Simulation summary

When Mg2BN2Cl in C2/c is calculated with DFT-PBEsol, the bulk modulus is 70 GPa. Measurements on AgGaTe2 (I-42d) find a volume of 29.51 Å³/atom (diffraction). We ran DFT-HSE06 on silver gallium telluride (AgGaTe2) in I-42d and found that its volume is 30.9 Å3/atom. We ran DFT-r2SCAN on Mg6SSe2Te3 in Pm (+2.4% isotropic strain within the (100) plane) and found that its longest S–X distance (X = first-shell neighbor) is 2.559 angstrom and its out-of-plane strain normal to (100) is -2.363 %. We ran rev-vdW-DF2 on O1-nickel dioxide in P-3m1 (-0.75% uniaxial strain parallel to [1-100]) and found that its volume is 9.8 Å3/atom. When WTiSi3C5 in P3m1 is calculated with DFT-r2SCAN, the length of lattice vector a is 3.129 angstrom, the c-axis lattice parameter is 13.46 angstrom, the density is 5.469 g/cm^3 and the mean distance to the closest neighbouring atom is 1.922 angstrom. We ran N12-SX on Cs4AuCl3 in Pm-3m and found that its volume is 45.0 Å3/atom. We ran LAK on La2Rh3Ge in R-3m (-1.5% isotropic strain within the (0001) plane) and found that its electronic density of states near the Fermi level (within about 0.2 eV) is 0.472 states/eV per atom. We ran PET-MAD-S 1.6 (machine-learned potential) on In2B4As3Sb3 in P3m1 (remark: without LO-TO splitting) and found that its highest phonon wavenumber at q = 0 (without LO–TO splitting) is 643 cm-1. We ran DFT-PBEsol on YCu2Ga3 in P6/mmm and found that its electronic density of states near the Fermi level (within about 0.2 eV) is 0.274 states/eV per atom, its G_VRH is 54.57 GPa, its polycrystalline Young's modulus (Hill) is 139.4 GPa, its C11 is 160.5 GPa, its C12 is 73.31 GPa and its C13 is 68.91 GPa. We ran DFT-HSE06 on Ti2Al3Ag3 in Pm (remark: doubtful: the cells may differ in a second way, such as a distortion that only some of them made, so their differences needn't come from the stated change) and found that its volume is 16.6 Å3/atom. Experiment gives BaZnF4 (Cmc21) a refractive index of 1.507 (at 1060 nm, middle principal value). When barium zinc fluoride (BaZnF4) in Cmcm is calculated with DFT-PBEsol, the lowest ω_opt(Γ) (< 0 if imaginary) is -97.07 cm-1, the average high-frequency dielectric constant is 2.616 and the mean long-wavelength refractive index is 1.617. We ran rVV10 on MoZr2Se3Te3 in Cm (remark: not the ground state) and found that its ΔHf is -0.72 eV per atom. When CrB3 in R-3m is calculated with optB88-vdW, the theoretical Eg is 0.00 eV. We ran DFT-PBEsol on RbNaCdF6 in P312 (shear strain of +1.5% between the [11-20] and [0001] directions) (remark: without LO-TO splitting) and found that its highest phonon wavenumber at q = 0 (without LO–TO splitting) is 447 cm-1. We ran optB88-vdW on YAu2Ga2 in I4/mmm and found that its ΔHf is -0.56 eV per atom. When Sc2RuIr in P4/mmm is calculated with SevenNet-0 (machine-learned potential), the C44 is 36.06 GPa, the Poisson's ratio (Voigt–Reuss–Hill average) is 0.383, the longitudinal wave velocity of the polycrystalline aggregate is 4.659 km/s, the transverse acoustic velocity vT in polycrystalline form is 2.030 km/s and the Debye temperature from elastic constants is 267.1 K. We ran DFT-r2SCAN on In2Ga2AlSb5 in I-4m2 and found that its lowest ω_opt(Γ) (< 0 if imaginary) is 38.56 cm-1, its average κL at room temperature is 14.05 W/m·K, its lattice thermal conductivity perpendicular to the c axis at room temperature is 16.24 W/m·K and its κl,avg (300 K, no isotope scattering) is 14.19 W/m·K. We ran SevenNet-l3i5 (machine-learned potential) on KZrNO5 in C2/c and found that its ΔHf is -1.44 eV per atom. When Cu2InN in R-3m is calculated with DFT-PBEsol, the volume is 13.2 Å3/atom. When Cs3Sc2AlSb3H3 in R3 is calculated with HISS+SOC, the electron effective mass m* is 0.96 m_e. We ran DFT-PBEsol on TiPtAuAg in I-4m2 (remark: without LO-TO splitting) and found that its highest phonon wavenumber at q = 0 (without LO–TO splitting) is 218 cm-1. When SiC (R3m) is measured, the volume is 10.34 Å³/atom (diffraction). We ran DFT-PBEsol on 4H-SiC in P63mc and found that its volume is 10.3 Å3/atom. When BaAg2SiTe3Se in Cm is calculated with HLE16, the average high-frequency dielectric constant is 5.989 and the mean long-wavelength refractive index is 2.447. When CaFeBiHfO6 in R3 is calculated with DFT (LDA) (remark: not the ground state), the magnetic moment per atom is 0.50 Bohr magnetons per atom. When SrHfN2 in P4/nmm (on the lattice of SrTiN2) is calculated with mBJ, the theoretical Eg (direct) is 2.229 eV. As measured, Se (hexagonal, P3121) at ambient pressure has a band gap of 1.74 eV (300 K). We ran HSE12 on trigonal selenium in P3121 (under an applied pressure of 4 GPa) and found that its theoretical Eg is 1.20 eV. We ran DFT-HSE06 on ordered In0.5Ga0.5BN2 in I-42m (-0.8% isotropic strain within the (110) plane) and found that its theoretical Eg (direct) is 3.342 eV. In experiments on unstrained LiCoO2 (R-3m), the volume is 8.04 Å³/atom (298 K, diffraction). We ran PBEsol+U on HT-lithium cobalt oxide (+3.6% uniaxial strain parallel to [1-100]) and found that its volume is 8.0 Å3/atom. When Hf2GeN4 in I-42d (-1.2% uniaxial strain parallel to [001]) is calculated with DFT-r2SCAN, the ⟨ε⊥⟩ is 0.277 %. We ran DFT (LDA) on SnSiGe2 in P-4m2 and found that its volume is 24.0 Å3/atom. When BaAg2Si2 in I4/mmm is calculated with DFT-r2SCAN, the length of lattice vector a is 4.571 angstrom, the c-axis lattice parameter is 10.43 angstrom, the density is 6.240 g/cm^3, the mean distance to the closest neighbouring atom is 2.711 angstrom, the shortest Si nearest-neighbour distance is 2.365 angstrom and the longest Si–X distance (X = first-shell neighbor) is 2.692 angstrom. We ran PET-MAD-S 1.6 (machine-learned potential) on Y2LuRu2In in I4/mmm and found that its G_VRH is 46.06 GPa, its polycrystalline Young's modulus (Hill) is 117.9 GPa, its maximum zone-centre phonon frequency ω_max of the modelled cell is 209.2 cm-1, its enthalpy of mixing ΔH_mix from the P4/mmm end members Y3Ru2In and Lu3Ru2In is 9.023 meV per atom, its Poisson's ratio (Voigt–Reuss–Hill average) is 0.280 and its longitudinal wave velocity of the polycrystalline aggregate is 4.154 km/s.